Computed values

When Ru substituting for Ta in K2TaNbO6 (Fm-3m) (1 in 4) is calculated with PBE0@PBE (remark: doubtful), the calculated maximum gap around the Fermi energy is 2.684 eV. Measurements on undoped KTa0.5Nb0.5O3 (alloy) find a band gap of 3.6 eV.
When a carbon-for-nitrogen substitution (CN) (site 1 of 4) in Ga3AlN4 (P3m1) (site fraction 1/16) is calculated with PBE+D3(BJ), the calculated maximum gap around the Fermi energy is 2.054 eV and the calculated HOMO-LUMO gap is 0.000 eV. When Al0.25Ga0.75N (alloy, amorphous) is measured, the optical gap is 4.1 eV (film, from transmission cutoff near 300 nm, UV-visible transmission).
We ran mBJ on a neutral silicon monovacancy (VSi) in GeSiO4 (C222_1) (24 atoms per supercell) and found that its calculated maximum gap around the Fermi energy is 1.577 eV and its calculated HOMO-LUMO gap is 1.270 eV.
When a silicon-for-gallium substitution (SiGa) in InGaZnO4 (R3m) (site fraction 1/4) is calculated with DFT (PBEsol), the calculated maximum gap around the Fermi energy is 1.184 eV and the calculated HOMO-LUMO gap is 0.000 eV. Experiment gives undoped InGaZnO4 (R-3m) a band gap of 3.27 eV (powder, optical gap).
When a neutral oxygen monovacancy (VO) in RbLuO2 (R-3m) (28 atoms per supercell) is calculated with DFT (PBE), the calculated maximum gap around the Fermi energy is 2.280 eV and the calculated HOMO-LUMO gap is 0.610 eV.
When Mg3ZnS3O (Amm2) is calculated with HSEsol, the calculated maximum gap around the Fermi energy is 3.109 eV and the calculated HOMO-LUMO gap is 3.109 eV.
We ran DFT (r2SCAN) on a neutral oxygen monovacancy (VO) (5-fold site) in YAlO3 (Imma) (40 atoms per supercell) and found that its calculated maximum gap around the Fermi energy is 2.841 eV and its calculated HOMO-LUMO gap is 2.070 eV.
We ran HSEsol on a neutral tellurium monovacancy (VTe) (site 4 of 6) in Hg2ZnTe3 (P1) (24 atoms per supercell) and found that its calculated maximum gap around the Fermi energy is 1.102 eV and its calculated HOMO-LUMO gap is 1.102 eV.
We ran DFT (LDA) on a neutral cesium monovacancy (VCs) in vacancy-ordered double perovskite Cs2PtCl6 (36 atoms per supercell) (remark: doubtful: the moment doesn't fit the electron count, so bands are partly filled on this k-mesh) and found that its calculated maximum gap around the Fermi energy is 1.848 eV and its calculated HOMO-LUMO gap is 0.000 eV. When undoped Cs2PtCl6 (Fm-3m) is measured, the optical gap is 2.16 eV (powder).
When a neutral O vacancy (site 1 of 4) in LaYH2O4 (Pm) (32-atom cell) is calculated with SCAN, the calculated maximum gap around the Fermi energy is 3.273 eV and the calculated HOMO-LUMO gap is 1.051 eV.
When a neutral oxygen monovacancy (VO) (next to 1 Si) in Zn4GeSiO8 (I-4) (42 atoms per supercell) is calculated with HSE06@PBE, the calculated maximum gap around the Fermi energy is 3.161 eV and the calculated HOMO-LUMO gap is 3.161 eV.
When MgHgSeTe (R3m) is calculated with HSEsol, the calculated maximum gap around the Fermi energy is 0.946 eV and the calculated HOMO-LUMO gap is 0.946 eV.
When neutral antisite germanium on the tin sublattice (GeSn) (site 4 of 4) in Sn4GeSeTe4 (Cm) (30 atoms per supercell) is calculated with HSE06@PBE, the calculated maximum gap around the Fermi energy is 0.266 eV and the calculated HOMO-LUMO gap is 0.266 eV.
When Na substituting for K in K2SbNbO6 (Pmm2) (1 in 8) is calculated with hybrid DFT (HSE06), the calculated maximum gap around the Fermi energy is 2.423 eV and the calculated HOMO-LUMO gap is 2.423 eV.
We ran hybrid DFT (HSE06) on Sn2S3Se (P3m1) and found that its calculated maximum gap around the Fermi energy is 1.569 eV and its calculated HOMO-LUMO gap is 1.569 eV.
When SnO2 (P42/nmc) is calculated with PBE0@PBE, the calculated maximum gap around the Fermi energy is 2.845 eV and the calculated HOMO-LUMO gap is 2.845 eV. As measured, SnO2 (P42/mnm) has a band gap of 3.5 eV (approximate).
We ran hybrid DFT (HSE06) on CaFCl (P63/mmc) and found that its calculated maximum gap around the Fermi energy is 7.065 eV and its calculated HOMO-LUMO gap is 7.065 eV.
When a neutral hafnium monovacancy (VHf) in HfTiO4 (P2_12_12) (24 atoms per supercell) is calculated with DFT (r2SCAN), the calculated maximum gap around the Fermi energy is 1.941 eV and the calculated HOMO-LUMO gap is 0.645 eV. Experimentally, HfTiO4 (orthorhombic, Pbcn) has an optical gap of 3.42 eV (nanostructure, nanocrystalline sputtered film, allowed indirect transition, optical transmission).
We ran GFN1-xTB (tight binding) on Ge7Si5 (P3m1) and found that its calculated maximum gap around the Fermi energy is 0.279 eV and its calculated HOMO-LUMO gap is 0.279 eV.
We ran BLYP+D3(BJ) on a magnesium-for-aluminum substitution (MgAl) in Al2AsSb (P-4m2) (site fraction 1/16) and found that its calculated maximum gap around the Fermi energy is 0.836 eV and its calculated HOMO-LUMO gap is 0.000 eV.
We ran RPBE on PbSnSeTe (R3m) and found that its calculated maximum gap around the Fermi energy is 0.269 eV and its calculated HOMO-LUMO gap is 0.269 eV.
We ran vdW-DF on a neutral O interstitial in rock-salt NaCl (Fm-3m) (32-atom cell) and found that its calculated maximum gap around the Fermi energy is 3.521 eV and its calculated HOMO-LUMO gap is 3.521 eV. In experiments on undoped NaCl (cubic, Fm-3m), the band gap is 8.8 eV.
We ran HSE06@PBE on a neutral oxygen interstitial (O_{i}) in GeSi3O8 (Cmmm) (24 atoms per supercell) and found that its calculated maximum gap around the Fermi energy is 5.505 eV and its calculated HOMO-LUMO gap is 5.505 eV.
We ran r²SCAN+D4 on an indium-for-tellurium substitution (InTe) in vacancy-ordered double perovskite Cs2TeCl6 (Fm-3m) (site fraction 1/4) and found that its calculated maximum gap around the Fermi energy is 2.866 eV and its calculated HOMO-LUMO gap is 0.000 eV. In experiments on undoped Cs2TeCl6 (Fm-3m), the optical gap is 2.51 eV (powder, optical absorption edge).
We ran DFT (LDA) on Ga substituting for Si (site 1 of 3) in 6H-SiC (P63mc) (4.17% Ga) and found that its calculated maximum gap around the Fermi energy is 1.757 eV and its calculated HOMO-LUMO gap is 0.000 eV. In the lab, undoped SiC (6H, P63mc) shows a band gap of 3.0 eV (indirect).
When TiSiO4 (F-43m) is calculated with DFT (PBEsol), the calculated maximum gap around the Fermi energy is 4.134 eV and the calculated HOMO-LUMO gap is 4.134 eV.
When Ba2CaMoO6 (I4/m) is calculated with r²SCAN+D3(BJ)-ATM, the calculated maximum gap around the Fermi energy is 2.573 eV and the calculated HOMO-LUMO gap is 2.573 eV.
When a neutral silicon interstitial (Si_{i}) in GeSi4 (C2) (30 atoms per supercell) is calculated with DFT (r2SCAN), the calculated maximum gap around the Fermi energy is 0.707 eV and the calculated HOMO-LUMO gap is 0.000 eV. Experiment gives Si0.8Ge0.2 (alloy, amorphous) an optical gap of 1.62 eV (film, hydrogenated (a-Si1-xGex:H), glow discharge).
When Ca2SiCO6 (R32) is calculated with LAK, the calculated maximum gap around the Fermi energy is 4.413 eV and the calculated HOMO-LUMO gap is 4.413 eV.
When N substituting for O (site 1 of 4) in Lu2TaNbO8 (P2) (1 in 16) is calculated with hybrid DFT (HSE06) (remark: doubtful), the calculated maximum gap around the Fermi energy is 2.321 eV.
When a nitrogen-for-oxygen substitution (NO) (next to 1 Sb) in Cs2BiSbO4 (C2) (12.5% N-doped) is calculated with DFT (PBE), the calculated maximum gap around the Fermi energy is 1.678 eV and the calculated HOMO-LUMO gap is 0.425 eV.
We ran r²SCAN+D4 on Mg3ZnO4 (P4/mmm) (with +1.6% equibiaxial strain applied parallel to (001)) and found that its calculated maximum gap around the Fermi energy is 2.631 eV and its calculated HOMO-LUMO gap is 2.631 eV.